Compound; Symmetry; Case; Functional; Remark; Result; experiment
SrZnCdF6; P312, no. 149; -; DFT-LDA; -; volume 14.5 Å³ per atom; -
Cu2Sb-type MnAlGe; P4/nmm, no. 129; (110) biaxial strain, ε = +1%; hybrid DFT (HSE06); -; calculated band gap 0.00 eV; unstrained MnAlGe (P4/nmm): band gap 0 eV (metallic, no gap)
CsNaCaH4; I4mm; -; PET-OMAD-S+D3(BJ) (machine-learned potential); -; formation energy -0.32 eV per atom; -
NiAg2; I4/mmm; -; DFT (PBEsol); -; bulk modulus 145 GPa; -
BaSrZnGe; R3m, no. 160; -; PET-OMat-S (machine-learned potential); -; formation energy -0.37 eV per atom; -
Ga2AlBP4; P-42m, no. 111; fixed Ga2AlBAs4 cell; hybrid DFT (HSE06); -; "mean distance to the nearest neighbour 2.259 Å; mean distance from the P site to its first shell of neighbours 2.147 Å"; -
VCu; Cmmm; on the lattice of VIr; DFT (PBEsol); -; "density of states within about 0.2 eV of the Fermi level 1.350 states/eV per atom; mean Fermi velocity 1.861 10⁵ m/s; Drude plasma energy (mean over directions) 3.522 eV; resistivity times mean free path, ρλ (mean over directions) 9.648 10⁻¹⁶ Ω m²"; -
V2NbC2; C2/c; -; DFT (PBEsol); -; bulk modulus 234 GPa; -
VGeW; I4mm, no. 107; -; SevenNet-l3i5 (machine-learned potential); -; "elastic constant C44 59.38 GPa; Poisson's ratio (Hill average) 0.384; longitudinal speed of sound in a polycrystal 4.447 km/s; transverse speed of sound in a polycrystal 1.928 km/s; elastic Debye temperature 265.0 K"; -
BaMgAl; I4/mmm, no. 139; -; r2SCAN+SOC; -; formation energy -0.16 eV per atom; -
D022 VAl3; -; -; DFT-LDA; -; calculated band gap 0.00 eV; -
Pb3SnSe2Te2; R3m, no. 160; -; GFN1-xTB (tight binding); -; volume 26.8 Å³ per atom; -
GaAlB2N4; Amm2, no. 38; (001) biaxial strain, ε = +1.6%; OFR2; -; calculated band gap 3.15 eV; -
BaAg2Te2; P-3m1, no. 164; -; MS2; -; hole mass (harmonic mean over directions) 0.208 m_e; -
CaVZnF6; P312, no. 149; (0001) biaxial strain, ε = +3.6%; hybrid DFT (HSE06); -; lowest optical phonon at the zone centre (negative if imaginary) 119.1 cm⁻¹; -
Fr5CuO2Te; P4/mmm; -2% biaxial strain in the (110) plane; HISS; -; calculated band gap 1.97 eV; -
stannite Cu2ZnGeSe4; I-42m; -; DFT (r2SCAN); -; "lattice constant a 5.579 Å; lattice constant c 11.19 Å; density 5.540 g/cm³; mean distance to the nearest neighbour 2.405 Å"; a = 5.622, c = 11.06 Å (stannite, 300 K), density 5.5 g/cm³ (tetragonal stannite, observed)
KTaO3; Cmmm, no. 65; -; MGGAC; -; calculated smallest direct gap 3.499 eV; KTaO3 (Pm-3m): smallest direct gap 4.15 eV (295 K, spectroscopic ellipsometry)
Hf3S4Se2; P3m1; -; LAK; -; calculated band gap 1.20 eV; -
ReVS3Te; P3m1, no. 156; -; r2SCAN+D3(BJ); -; net magnetic moment 0.19 μB per atom; -
Al2AsSb; P3m1, no. 156; under 0.5 GPa; AM05; -; volume 25.9 Å³ per atom; -
ZnHfO3; R3c; -; hybrid DFT (HSE06); -; calculated smallest direct gap 5.387 eV; -
RbPbIrH6; P3m1, no. 156; -; DFT (PBEsol); -; formation energy -0.18 eV per atom; -
La2S2BrI; Pmm2; -; r2SCAN+D3(BJ); "doubtful: it relaxed to a cell whose proportions differ from the given one's by over 8%; without LO-TO splitting"; highest zone-center phonon frequency 265 cm⁻¹; -